formula	space group	system	theory	remark	result	experiment
intermetallic Ni6AgIn4Bi	#44	-	optB86b-vdW	-	DOS within ~0.4 eV of E_F 0.553 states/eV per atom	-
Ag2GeSSe2	#36	(100) facet, film 12.1 angstroms in thickness	HSE06	-	E_vac − E_CBM 4.27 eV	-
delafossite AgAlO2	R-3m	Pb substituting for Al, 1 in 7	HSE06	-	theoretical widest band gap in the vicinity of the Fermi level 1.804 eV; theoretical electronic gap between occupied and empty levels 0.000 eV	undoped AgAlO2 (R-3m): optical gap = 3.6 eV (powder, diffuse reflectance)
cesium iron gallium fluoride CsFeGaF6	#149	(11-20) facet, film 5.4 angstroms in thickness	PBEsol	-	VBM depth below vacuum 3.34 eV	-
intermetallic Ni2AgSn	-	(100)-cut slab, ~9 Å slab cut parallel to {0001} of the hexagonal parent structure, with Bi occupying the outermost Sn sites	vdW-DF2	-	work function φ 4.54 eV	-
Al4CO4	Cmc21	(010) surface, 8.6 Å film	WC	-	E_vac − E_CBM 4.94 eV	-
Ti2CPb	C2/m	-	HSE06	-	Debye temperature derived from elastic moduli 344.8 K	-
Sn2GeSi11	#8	Ga_{Sn} (site 1 of 2), 1 of 6 replaced	r2SCAN	-	lattice constant a 6.826 Å; lattice parameter b 3.941 Å; cell length c 22.91 Å; average distance from the dopant site to its 4 nearest neighbors 2.375 Å; relative change in volume per atom -1.352 %	-
intermetallic Sc12GaAl3	#123	V_{Al}^0 (site 2 of 2), 32-atom supercell, referenced to the pure elements	r²SCAN+SOC	doubtful: it includes the strain energy of another functional's geometry	defect formation energy 3.72 eV	-
Pd4Fe2SeS3	#8	-	PBEsol	-	average bond length from Se to its 7 closest atoms 2.543 Å; average bond length from S to its 7 closest atoms 2.476 Å	-
barium platinum palladium bromide Ba4PtPdBr2	#10	Pd_{Br}^0 (site 2 of 2), 32-atom supercell, referenced to the pure elements	r2SCAN	-	defect formation energy 3.38 eV	-
barium gadolinium oxide BaGdO2	#166	(11-20) facet, film 3.5 angstroms in thickness	r2SCAN	-	magnetic moment 1.99 μB/atom	-
AlZnAsSe	#160	-	PBE0	-	theoretical widest band gap in the vicinity of the Fermi level 3.044 eV; theoretical electronic gap between occupied and empty levels 3.044 eV	-
PbBrI	#62	(010) facet, film 11.2 angstroms in thickness	PBEsol	-	theoretical band gap E_g 2.59 eV	-
CdHgSSe	Pm	Mg substituting for Cd (site 1 of 2), 1 in 8	r2SCAN	-	lattice constant a 6.936 Å; lattice parameter b 4.260 Å; cell length c 7.376 Å; average distance from the dopant site to its 4 nearest neighbors 2.520 Å; relative change in volume per atom -0.626 %	-
rubidium palladium oxide Rb2PdO2	#71	N_{O}, 1 of 14 replaced	HSE06	-	lattice constant a 3.175 Å; lattice parameter b 6.248 Å; cell length c 9.126 Å; average distance from the dopant site to its 2 nearest neighbors 1.983 Å; relative change in volume per atom 0.585 %	-